DFT results

Sr2PtCoSi2 (P-4m2)
functional: PBEsol
volume: 22.6 Å³ per atom

orthorhombic O3SrZr (#62), +1% isotropic strain within the (001) plane
functional: r2SCAN+D3(BJ)-ATM+SOC
energy relative to the unstrained cell: 2.428 meV/atom
mean in-plane stress, positive in tension: 2.791 GPa

CoGe4 (Ccce)
functional: r2SCAN
remark: doubtful
formation energy: 0.10 eV per atom

rhombohedral BiBrCa2 (#166)
functional: HSE06
volume: 33.4 Å³ per atom

rhombohedral ordered Ba0.5Sr0.5S0.5Te0.5 (#160)
functional: PBEsol
elastic constant C13: 29.47 GPa
elastic constant C33: 63.58 GPa
elastic constant C44: 32.58 GPa
Poisson's ratio (Hill average): 0.257
longitudinal speed of sound in a polycrystal: 3.887 km/s
transverse speed of sound in a polycrystal: 2.224 km/s

orthorhombic ordered Sc0.25Ga0.25Al0.5N (#65), [100] axis strained uniaxially by +0.75%
functional: r2SCAN
energy relative to the unstrained cell: 0.646 meV/atom
uniaxial stress, positive in tension: 2.919 GPa

NbV5Sn2 (P-4m2)
functional: PBEsol
lowest optical phonon at the zone centre (negative if imaginary): 90.43 cm⁻¹

orthorhombic MnNbTa (#74)
functional: PBEsol
lowest optical phonon at the zone centre (negative if imaginary): 76.10 cm⁻¹

rhombohedral AsBa3H3Mg3P2 (#146)
functional: r2SCAN
volume: 21.7 Å³ per atom

zinc-blende BeTe, -2.25% axial strain along [110] at fixed cross-section
functional: r2SCAN
remark: without LO-TO splitting
highest zone-center phonon frequency: 477 cm⁻¹
measured: BeTe (F-43m): highest zone-centre phonon = 461 cm⁻¹ (film, Raman scattering)

tetragonal CdKNaS4Sn (#82)
functional: SCAN+rVV10
remark: doubtful: the cell and its end members may not have kept one structure
energy of mixing from K2CdSnS4 and Na2CdSnS4 in the I-4 structure: -20.56 meV/atom

rhombohedral BrCl2K (#166)
functional: LDA
hole mass (harmonic mean over directions): 1.347 m_e
shear modulus (Hill average): 7.72 GPa
Young's modulus (Hill average): 20.79 GPa
elastic constant C11: 35.95 GPa
elastic constant C12: 20.95 GPa

orthorhombic ordered RhCd0.5Mg1.5 (#65)
functional: r2SCAN
lowest optical phonon at the zone centre (negative if imaginary): 61.80 cm⁻¹

orthorhombic Nb4Pt (#69)
functional: PBEsol
lowest optical phonon at the zone centre (negative if imaginary): 48.43 cm⁻¹

MgScPtCu (F-43m)
functional: PBEsol
lowest optical phonon at the zone centre (negative if imaginary): 92.95 cm⁻¹
electron-phonon coupling constant λ: 0.402
electrons' mean free path at 300 K: 6.753 nm

rhombohedral CaMgSe2 (#160)
functional: DD-RSH-CAM
theoretical band gap: 3.42 eV

trigonal Cu2NaSe2Tl (#164)
functional: PET-OMat-S (machine-learned potential)
bulk modulus: 41 GPa

rhombohedral Pb3Se2Sn2Te3 (#160)
functional: MACE-MPA-0 (machine-learned potential)
formation energy: -0.43 eV per atom

tetragonal Cu4Rh (#139)
functional: PBEsol
resistivity at 300 K: 9.7 μΩ cm

rhombohedral AsBr6Li2Rb (#148)
functional: r2SCAN
static dielectric constant: 11.3

Mn3GaN (P-4m2), on the lattice of Mn3AgN
functional: PBEsol+DMFT
largest lasting moment of a d shell in the paramagnet: 2.296 μB
largest instantaneous moment of a d shell: 2.874 μB

CuHg2AlSe4 (I-4), on the lattice of CuHg2AlS4
functional: B1WC
theoretical smallest direct gap: 1.189 eV

hexagonal CInTi2 (#194), [0001] axis strained uniaxially by -1.5%
functional: HSE06
remark: without LO-TO splitting
highest zone-center phonon frequency: 653 cm⁻¹

tetragonal ordered KMgP0.5As0.5 (#99)
functional: LAK
remark: doubtful
hole mass (harmonic mean over directions): 0.767 m_e